{"formula": "ordered Ga0.875Al0.125Sb", "sg": "F-43m, #216", "case": "antimony 3d core state, reference: antimony, in space group 166", "xc": "DFT (r2SCAN)", "binding energy below the valence band edge [eV]": 527.76, "XPS chemical shift [eV]": -0.44, "ΔBE (initial-state contribution) [eV]": -0.85, "relaxation contribution to the binding energy shift [eV]": 0.40}
{"formula": "BaCuAsS4", "sg": "I-4, #82", "xc": "r2SCAN and r2SCAN+rVV10", "largest electro-optic tensor element r_ij [pm/V]": 19.4, "(n³r)_max [pm/V]": 305, "maximum n³r/ε with ε along the applied field [pm/V]": 27.9}
{"formula": "Mn3Co8Si5", "sg": "Pm-3m, #221", "xc": "DFT (r2SCAN)", "pressure coefficient dω/dp of the highest optical phonon [cm-1/GPa]": 2.8, "Grüneisen parameter γ_i of the highest-wavenumber mode": 1.65, "minimum phonon Gruneisen parameter with a low-frequency cutoff of 50 cm-1": 1.09, "bulk modulus B [GPa]": 237}
{"formula": "AuSiAs", "sg": "C2, #5", "xc": "r2SCAN with spin–orbit coupling", "remark": "The undoped crystal's own electrons and holes change the coefficient by 10 μV/K or more up to 10¹⁸ per cm³ at 600 K and up to 10¹⁹ at 900 K, and the second set's often at heavier doping and lower temperature too. Those values hang on the gap, and on giving electrons and holes the same relaxation time. r2SCAN usually makes a gap too narrow. HSE06 gives these bands a gap of 0.78 eV", "ratio of electrical conductivity to relaxation time along the highest-conductivity axis at 300 K without doping [×10¹⁸ per Ω m s]": 6.2e-05, "ratio of electrical conductivity to relaxation time along the highest-conductivity axis at 600 K without doping [×10¹⁸ per Ω m s]": 0.066, "ratio of electrical conductivity to relaxation time along the highest-conductivity axis at 900 K without doping [×10¹⁸ per Ω m s]": 0.88, "second-highest principal conductivity over scattering time at 300 K without doping [×10¹⁸ per Ω m s]": 1.7e-05, "second-highest principal conductivity over scattering time at 600 K without doping [×10¹⁸ per Ω m s]": 0.026, "second-highest principal conductivity over scattering time at 900 K without doping [×10¹⁸ per Ω m s]": 0.44}
{"formula": "BaIn2P2", "sg": "P63/mmc, #194", "case": "at 300 kelvin", "xc": "r2SCAN+rVV10", "κ_lat [W/(m K)]": 7.5, "κ_lat without phonon-isotope scattering [W/(m K)]": 7.5, "lattice contribution to the thermal conductivity with 100 nm grains [W/(m K)]": 4.0, "phonon thermal diffusivity D_ph [mm²/s]": 5.3, "constant-volume volumetric heat capacity ρc_v [MJ/(m³ K)]": 1.40, "heat-capacity-weighted phonon–phonon linewidth in per cent of frequency": 1.2}
{"formula": "double perovskite LiSr2ReO6", "sg": "I4/m, #87", "xc": "DFT (r2SCAN)", "average on-site force constant of Li [N/m]": 51, "average on-site force constant of Sr [N/m]": 95, "average on-site force constant of Re [N/m]": 747, "average on-site force constant of O [N/m]": 213}
{"formula": "Zr2Fe3Ge", "sg": "P63/mmc, #194", "xc": "DFT (PBEsol)", "EPC constant λ for minority-spin electrons": 0.28, "λ_tr (minority spin)": 0.29}
{"formula": "AuScS2", "sg": "R-3m", "case": "at 300 K", "xc": "DFT (r2SCAN)", "lattice thermal conductivity along the a axis [W/(m K)]": 6.8, "b-axis lattice thermal conductivity [W/(m K)]": 6.8, "LTC along the c-axis [W/(m K)]": 9.4}
{"formula": "KTbS2", "sg": "R-3m", "case": "at 600 K", "xc": "r2SCAN+rVV10", "frequency at which the normalised accumulated lattice thermal conductivity for 100 nm crystallites reaches 50% [cm⁻¹]": 73, "frequency at which the normalised accumulated lattice thermal conductivity for 100 nm crystallites reaches 90% [cm⁻¹]": 132}
{"formula": "Hg2Ge2AsP3", "sg": "C2, #5", "case": "at 300 kelvin", "xc": "DFT (r2SCAN)", "upper cut-off frequency enclosing 50% of the integrated spectral thermal conductivity κ(ω) [cm⁻¹]": 26, "upper cut-off frequency enclosing 90% of the integrated spectral thermal conductivity κ(ω) [cm⁻¹]": 118}
{"formula": "AgMgAlF6", "sg": "P-31c, #163", "case": "holes", "xc": "HSE06 with spin–orbit coupling", "remark": "The holes are so heavy that they may hop rather than move in bands, which the calculation assumes", "thermoelectric power at 600 K and a carrier density of 1e+18 cm⁻³ [μV K⁻¹]": 854, "thermoelectric power at 600 K and a carrier density of 1e+19 cm⁻³ [μV K⁻¹]": 655, "thermoelectric power at 600 K and a carrier density of 1e+20 cm⁻³ [μV K⁻¹]": 457, "thermoelectric power at 600 K and a carrier density of 1e+21 cm⁻³ [μV K⁻¹]": 257}
{"formula": "KNiP3O9", "sg": "R3, #146", "xc": "r2SCAN+U", "remark": "without LO-TO splitting", "highest optical phonon frequency at Γ [cm⁻¹]": 1259}
{"formula": "SbSiTe3", "sg": "R-3, #148", "xc": "r2SCAN+rVV10 and r2SCAN", "average ħω_LO [meV]": 17}
{"formula": "zircon-type lutetium(III) phosphate", "expt.": "highest zone-centre phonon 1067 cm⁻¹ (295 K, micro-Raman)", "xc": "DFT (r2SCAN)", "remark": "without LO-TO splitting", "highest optical phonon frequency at Γ [cm⁻¹]": 1067}
{"formula": "BaIr2GaAs", "sg": "I4mm, #107", "xc": "DFT (r2SCAN)", "plasma frequency ω_p [eV]": 3.0, "⟨v_F²⟩^(1/2) [×10⁶ m/s]": 0.60, "ω_log [meV]": 12, "Allen–Dynes root-mean-square phonon frequency ω_2 [meV]": 16, "λ⟨(ħω)²⟩ [meV²]": 45, "λ-weighted median phonon energy [meV]": 11}
{"formula": "InSbSe", "sg": "Cm, #8", "xc": "r2SCAN+rVV10", "average on-site force constant of In [N/m]": 115, "average on-site force constant of Sb [N/m]": 125, "average on-site force constant of Se [N/m]": 93}
{"formula": "Fe3Ga2", "sg": "R-3m, #166", "xc": "DFT (PBEsol)", "majority-spin plasma energy [eV]": 2.3, "majority-spin density of states at the Fermi level [per eV per atom]": 0.16, "EPC constant λ (majority spin)": 0.16, "transport EPC parameter in the majority spin channel": 0.17, "ω_p for minority-spin electrons [eV]": 1.6, "minority-spin DOS at E_F [per eV per atom]": 0.41}
{"formula": "divanadium pentoxide", "sg": "Cc, #9", "expt.": "V2O5 (Pmmn): electronic permittivity 4, refractive index 2.42", "xc": "DFT (r2SCAN)", "ε_∞": 5.20, "ionic contribution to the dielectric constant": 19.8, "index of refraction (n)": 2.28, "Δn": 0.436, "below-gap reflectance": 0.152, "electronic polarizability α_e [Å³ per formula unit]": 13.1}
{"formula": "Li4Ca(BO3)2", "sg": "Pnnm, #58", "case": "at 300 kelvin", "xc": "DFT (r2SCAN)", "lattice thermal conductivity along the a axis [W/(m K)]": 3.8, "b-axis lattice thermal conductivity [W/(m K)]": 4.1, "LTC along the c-axis [W/(m K)]": 5.3}
{"formula": "LiInRh4O8", "sg": "F-43m, #216", "xc": "DFT (r2SCAN)", "remark": "signs depend on the cell's orientation", "EO coefficient r41 [pm/V]": -1.47}
{"formula": "Ba2NiTe4O10Cl2", "sg": "P-1, #2", "xc": "r2SCAN+U", "mass-specific isochoric heat capacity at 298 K [kJ/(kg K)]": 0.361}
{"formula": "BaCu2P2S6", "sg": "P-1", "case": "holes", "xc": "r2SCAN with spin–orbit coupling", "maximum S²σ/τ at 300 K [×10¹⁰ W/(m K² s)]": 13, "maximum S²σ/τ at 600 K [×10¹⁰ W/(m K² s)]": 17, "maximum S²σ/τ at 900 K [×10¹⁰ W/(m K² s)]": 18}
{"formula": "rock-salt YP", "sg": "Fm-3m", "xc": "HSE06 with spin–orbit coupling", "undoped Seebeck coefficient at 300 K in the density-of-states scattering model [μV K⁻¹]": -9, "undoped Seebeck coefficient at 600 K in the density-of-states scattering model [μV K⁻¹]": -16, "undoped Seebeck coefficient at 900 K in the density-of-states scattering model [μV K⁻¹]": -20}
{"formula": "Sb4Se3", "sg": "R-3m", "xc": "r2SCAN with spin–orbit coupling", "remark": "The undoped crystal's own electrons and holes change the coefficient by 10 μV/K or more up to 10²⁰ per cm³ at 300 K, up to 10²⁰ at 600 K and up to 10²⁰ at 900 K, and the second set's often at heavier doping and lower temperature too. Those values, of which some even have their sign reversed, hang on the overlap, and on giving electrons and holes the same relaxation time. r2SCAN can close a real gap. HSE06 gives these bands no gap", "intrinsic σ/τ at 300 K [×10¹⁸ per Ω m s]": 21, "intrinsic σ/τ at 600 K [×10¹⁸ per Ω m s]": 20, "intrinsic σ/τ at 900 K [×10¹⁸ per Ω m s]": 21}
{"formula": "Ca3BCNCl2", "sg": "Pnma, #62", "xc": "DFT (r2SCAN)", "closest B–N contact distance [angstrom]": 1.35, "closest B–C contact distance [angstrom]": 1.44, "closest Ca–N contact distance [angstrom]": 2.37, "closest Ca–C contact distance [angstrom]": 2.54, "closest Ca–Cl contact distance [angstrom]": 2.80}
{"formula": "kyanite-type Al2GeO5", "sg": "P-1", "xc": "DFT (r2SCAN)", "u_rms(Al) along a at 298 K [angstrom]": 0.057, "square root of the b-axis mean-square displacement of Al at 298 K [angstrom]": 0.060, "rms thermal displacement of Al atoms parallel to c at 298 K [angstrom]": 0.057, "u_rms(Ge) along a at 298 K [angstrom]": 0.052, "square root of the b-axis mean-square displacement of Ge at 298 K [angstrom]": 0.054, "rms thermal displacement of Ge atoms parallel to c at 298 K [angstrom]": 0.049}
{"formula": "dibismuth tricarbonate", "sg": "I213, #199", "case": "electron carriers", "xc": "HSE06 with spin–orbit coupling", "maximum S²σ/τ at 300 K [×10¹⁰ W/(m K² s)]": 9.3, "maximum S²σ/τ at 600 K [×10¹⁰ W/(m K² s)]": 14, "maximum S²σ/τ at 900 K [×10¹⁰ W/(m K² s)]": 17}
{"formula": "Cs2SiSe4", "sg": "C2/m", "case": "holes", "xc": "HSE06 with spin–orbit coupling", "thermoelectric power at 600 K and a carrier density of 1e+18 cm⁻³ [μV K⁻¹]": 665, "thermoelectric power at 600 K and a carrier density of 1e+19 cm⁻³ [μV K⁻¹]": 466, "thermoelectric power at 600 K and a carrier density of 1e+20 cm⁻³ [μV K⁻¹]": 268, "thermoelectric power at 600 K and a carrier density of 1e+21 cm⁻³ [μV K⁻¹]": 75}
{"formula": "B2 LaTl", "xc": "DFT (r2SCAN)", "electron–phonon coupling constant λ": 0.40, "percentage of the electron-phonon coupling constant λ from the three lowest branches [%]": 69, "T_c [K]": 0.00, "superconducting critical temperature T_c (anisotropic calculation) [K]": 0.26, "phonon-enhanced Sommerfeld coefficient [mJ/(K² mol of formula units)]": 4.8, "total DOS at the Fermi level (both spins) [per eV per atom]": 0.72}
{"formula": "MgNi2O3", "sg": "Immm, #71", "case": "at 600 kelvin", "xc": "r2SCAN+U", "upper cut-off frequency enclosing 50% of the integrated spectral thermal conductivity κ(ω) [cm⁻¹]": 85, "upper cut-off frequency enclosing 90% of the integrated spectral thermal conductivity κ(ω) [cm⁻¹]": 272}
{"formula": "YBiSe3", "sg": "P21/m, #11", "case": "at 600 kelvin", "xc": "r2SCAN+rVV10", "median velocity of phonons carrying heat along the worst-conducting direction [km s⁻¹]": 0.94, "median relaxation time τ of the heat carriers in the most thermally resistive direction [ps]": 20}
{"formula": "GaPO4", "sg": "C2221", "case": "electrons", "xc": "r2SCAN with spin–orbit coupling", "thermoelectric power at 900 K and a carrier density of 1e+18 cm⁻³ [μV K⁻¹]": -555, "thermoelectric power at 900 K and a carrier density of 1e+19 cm⁻³ [μV K⁻¹]": -358, "thermoelectric power at 900 K and a carrier density of 1e+20 cm⁻³ [μV K⁻¹]": -173}